crystal	symmetry	functional	average volume per atom [Å^3/atom]	measured
MgZn4S5	Imm2, no. 44	r2SCAN+D3(BJ)-ATM	19.9	-
HfSnS4	Imma, no. 74	DFT-PBEsol	22.8	-
Hf3NiSi4	Pm, no. 6	DFT (LDA)	15.4	-
Sn2Pb3Si3	P3m1	DFT (r2SCAN)	31.1	-
Zn4Hg5S3Te6	P1, no. 1	DFT-PBE	30.0	-
MgNi2O3	P-3m1, no. 164	SevenNet-0 (machine-learned potential)	9.5	-
Cd3HgSTe3	R3m, no. 160	DFT-PBEsol	31.7	-
Sn3GeO8	P2, no. 3	rev-vdW-DF2	11.7	-
fergusonite lanthanum niobate	C2/c, no. 15	DFT-PBEsol	13.6	volume = 13.85 Å³/atom (diffraction)
K2Li8TaNbO10	P1, no. 1	DFT-PBE	11.2	-
Ga2AsSb	P3m1, no. 156	DFT (LDA)	25.2	-
rutile hafnium oxide	-	DFT-PBE	12.8	HfO2 (P21/c): volume = 11.53 Å³/atom (diffraction)